Computed values

| Compound | Symmetry | System | Method | Remark | Result | experiment |
|---|---|---|---|---|---|---|
| ordered AlAs₀.₂₅Sb₀.₇₅ | Amm2 | external pressure of 3 GPa | revTPSS | - | V/N 27 Å^3/atom | - |
| Cd₂GeTe₄ | I-4 | - | HSEsol | - | me* 0.13 m₀ | - |
| BaSr2ZnTe4 | P2/m | - | MN15 | - | calculated minimum direct energy gap 2.310 eV | - |
| LuAsSSe3 | P1 | - | GGA-PBEsol | - | crystal density 6.292 g/cc; average nearest-neighbor distance ⟨dNN⟩ 2.429 Å; unit-cell parameter a 5.598 Å; lattice constant b 5.628 Å; c 5.640 Å; average of the 4 shortest interatomic distances from the Lu site 2.879 Å | - |
| NaAgPtF6 | P312 | - | GGA-PBEsol | without LO-TO splitting | ω_max(Γ) 556 cm-1 | - |
| SnHgCu₂TeSe₃ | Cm | - | MACE-MPA-0 (machine-learned potential) | - | Voigt–Reuss–Hill shear modulus 15.87 GPa; polycrystalline Young's modulus (Hill) 42.66 GPa; maximum zone-centre vibrational frequency of the computational cell 193.8 cm-1; enthalpy of mixing ΔH_mix from the I-42m end members Cu₂HgSnTe₄ and Cu₂HgSnSe₄ 5.953 meV atom⁻¹; Poisson's ratio (Voigt–Reuss–Hill average) 0.344; vL (polycrystal) 3.271 km/s | - |
| CrB-type TaB | - | under uniaxial strain of +0.75% in the [001] direction | HSE06 hybrid DFT | - | V/N 11 Å^3/atom | unstrained TaB (Cmcm): volume 11.21 Å³/atom (diffraction) |
| calcium tin lead telluride Ca₃Sn₂PbTe₆ | C2/m | - | SevenNet-0 (machine-learned potential) | - | formation energy -1.0 eV/atom | - |
| ZrLaSbO₆ | P312 | - | HSE06 hybrid DFT | - | calculated minimum direct energy gap 5.079 eV | - |
| Ba-Mg-In compound Ba₂MgIn₃ | Cm | under biaxial strain of +0.75% in the (001) plane | HISS | - | electronic density of states near the Fermi level (within about 0.2 eV) 0.405 states/eV per atom; elastic strain energy 0.884 meV atom⁻¹; avg. in-plane stress (+ = tension) 0.545 GPa | - |
| lithium thallium zirconium fluoride LiTlZrF₆ | P312 | under biaxial strain of +3% in the (0001) plane | HSE06 hybrid DFT | - | calculated minimum direct energy gap 6.919 eV | - |
| Hf2Mo3VC6 | P3m1 | - | AM05 | - | electronic density of states near the Fermi level (within about 0.4 eV) 0.451 states/eV per atom | - |